Calculated properties

With DFT (PBEsol), we obtain for rock-salt ScN (P = 5 GPa) an average volume per atom of 10.9 Å3/atom. In experiments on ScN (Fm-3m) at ambient pressure, the volume is 10.94 Å³/atom (diffraction).
With DFT-LDA, we obtain for GaBNSb (space group R3m) (remark: doubtful) an average DOS within approximately ±0.2 eV of the Fermi level of 0.117 states/eV per atom.
Calculations on MoSTe (space group R3m, no. 160) with PET-OMAD-S+D3(BJ) (machine-learned potential) yield a lowest Γ-point phonon frequency excluding acoustic modes (imaginary reported as negative) of 196.8 cm^-1.
With PET-MAD-S 1.6 (machine-learned potential), we obtain for Hg4ZnS5 (space group R3m) a Voigt–Reuss–Hill shear modulus of 15.44 GPa, an E<sub>Hill</sub> of 42.50 GPa, a c<sub>11</sub> of 77.73 GPa, a c<sub>12</sub> of 44.87 GPa, a c<sub>13</sub> of 42.55 GPa and a c<sub>33</sub> of 101.0 GPa.
With DFT (PBE), we obtain for Zr<sub>3</sub>TaAl<sub>2</sub>C<sub>2</sub> (space group P3m1, no. 156) (under uniaxial strain of +0.75% in the [0001] direction) an average volume per atom of 16.6 Å3/atom.
With DFT-LDA, we obtain for ZrCrN<sub>2</sub> (space group P4/mmm, no. 123) ((001) plane strained biaxially by +0.75%) an average volume per atom of 10.4 Å3/atom.
With BLYP, we obtain for SnZrO<sub>3</sub> (space group Pm-3m, no. 221) (P = 5 GPa) (remark: without LO-TO splitting) a highest phonon wavenumber at q = 0 (without LO–TO splitting) of 552 cm^-1.
With DFT (PBEsol), we obtain for MnCoPd<sub>3</sub>Ni<sub>3</sub> (space group P-4m2, no. 115) (under uniaxial strain of -1% in the [001] direction) an average volume per atom of 12.4 Å3/atom.